{"compound": "zinc-blende ZnSe", "space_group": "F-43m", "method": "HSEsol", "calculated smallest direct gap [eV]": 2.380, "observed": "band gap = 2.8 eV (0 K)"}
{"compound": "PTeAsSe2", "system": "sheet, +1.5% uniaxial strain in its plane, at right angles to a shortest lattice vector", "method": "DFT-HSE06", "remark": "doubtful: the step to a band edge, which was taken from another method's bands, may not hold here", "calculated smallest direct gap [eV]": 0.658}
{"compound": "Sn₃GeO₈", "space_group": "Cmmm", "method": "GW (G₀W₀@PBE)", "calculated smallest direct gap [eV]": 1.754}
{"compound": "K2PtCl6-type rubidium hexachlorohafnate", "method": "HSE06@PBE", "calculated smallest direct gap [eV]": 5.729}
{"compound": "ZrTiO4", "space_group": "R-3m", "method": "DFT-PBEsol", "calculated smallest direct gap [eV]": 1.857, "observed": "ZrTiO4 (alloy, Pbcn): band gap = 3.65 eV (diffuse reflectance at room temperature)"}
{"compound": "TiSnS4", "space_group": "Pc", "system": "on the lattice of ZrSnS4", "method": "DFT-PBE", "calculated smallest direct gap [eV]": 0.600}
{"compound": "In4PAs2Sb", "space_group": "Cm", "method": "LAK", "calculated smallest direct gap [eV]": 0.298}
{"compound": "1T-hafnium(IV) sulfide", "space_group": "P-3m1", "system": "(0001) biaxial strain, ε = +2.4%", "method": "GW (G₀W₀@LDA)", "calculated smallest direct gap [eV]": 2.876}
{"compound": "Al₄P₃Sb", "space_group": "Amm2", "method": "DFT-PBEsol", "calculated smallest direct gap [eV]": 0.423}
{"compound": "cubic SbK₃", "space_group": "Fm-3m", "method": "HSE03", "calculated smallest direct gap [eV]": 1.163, "observed": "band gap = 1.4 eV (cubic, p-type photocathode)"}
{"compound": "aluminium nitride", "space_group": "F-43m", "method": "DFT-HSE06", "calculated smallest direct gap [eV]": 5.566, "observed": "AlN (F-43m): smallest direct gap = 5.93 eV (film, spectroscopic ellipsometry)"}
{"compound": "PbSi₃C₄", "space_group": "P3m1", "method": "HSEsol", "calculated smallest direct gap [eV]": 2.104}
{"compound": "GeAs₂S₄", "space_group": "Pnma", "method": "DFT-HSE06", "calculated smallest direct gap [eV]": 1.645}
{"compound": "AlBN2", "space_group": "R3m", "method": "GW (G₀W₀@PBE)", "calculated smallest direct gap [eV]": 5.515}
{"compound": "hafnium(IV) silicate", "space_group": "F-43m", "method": "DFT-HSE06", "calculated smallest direct gap [eV]": 6.311}
{"compound": "Pb₄SSeTe₂", "space_group": "C2/m", "method": "DFT-HSE06", "calculated smallest direct gap [eV]": 0.817}
{"compound": "In₂Al₃As₄Sb", "space_group": "R3m", "method": "DFT-PBE", "calculated smallest direct gap [eV]": 0.358}
{"compound": "MgZn₄O₅", "space_group": "R3m", "method": "DFT-PBEsol", "calculated smallest direct gap [eV]": 1.067, "observed": "Zn0.8Mg0.2O (alloy, Fm-3m): smallest direct gap = 4.73 eV (film, abstract says band gap)"}
{"compound": "Ca4IBr7", "space_group": "Cm", "method": "PBE0", "calculated smallest direct gap [eV]": 5.934}
{"compound": "orthorhombic zinc silicon nitride", "space_group": "Pna2₁", "system": "+0.75% axial strain in the [100] direction", "method": "HSE06@PBE", "calculated smallest direct gap [eV]": 5.210}
{"compound": "Al2PAs", "space_group": "P-4m2", "method": "DFT-PBEsol", "calculated smallest direct gap [eV]": 1.335}
{"compound": "ScGaN2", "space_group": "P3m1", "method": "DFT (LDA)", "calculated smallest direct gap [eV]": 2.347}
{"compound": "skutterudite iridium triantimonide", "system": "with the lattice vectors of CoSb₃", "method": "DFT-HSE06", "calculated smallest direct gap [eV]": 1.041}
{"compound": "wurtzite ZnO", "space_group": "P63mc", "method": "PBE+D3(BJ)", "calculated smallest direct gap [eV]": 0.722, "observed": "band gap = 3.37 eV (wurtzite)"}
{"compound": "strontium acetylide-II", "space_group": "C2/c", "system": "-3% axial strain in the [001] direction", "method": "DFT-PBE", "calculated smallest direct gap [eV]": 2.550}
{"compound": "SnGa₂O₄", "space_group": "Ama2", "system": "shear strain of +4.5% between the [001] and [100] directions", "method": "HSE06@PBE", "calculated smallest direct gap [eV]": 4.092}
{"compound": "AlBP₂", "space_group": "P3m1", "method": "DFT-PBE", "calculated smallest direct gap [eV]": 1.208}
{"compound": "CsTlF₂", "space_group": "P4/mmm", "method": "DFT-PBE", "calculated smallest direct gap [eV]": 3.484}
{"compound": "BaSrZr₂O₆", "space_group": "P4/mmm", "system": "ε_biax = +1.5% in the (001) plane, all other strains zero", "method": "HSE06@PBE", "calculated smallest direct gap [eV]": 5.349}
{"compound": "ZrOS", "space_group": "P-4m2", "method": "PBE0@PBE", "calculated smallest direct gap [eV]": 3.736}
{"compound": "MgZnSeTe", "space_group": "Pmm2", "method": "DFT-HSE06", "calculated smallest direct gap [eV]": 2.230}
{"compound": "germanium(II) selenide", "system": "atomically thin sheet", "method": "HSE06@PBE", "calculated smallest direct gap [eV]": 1.250}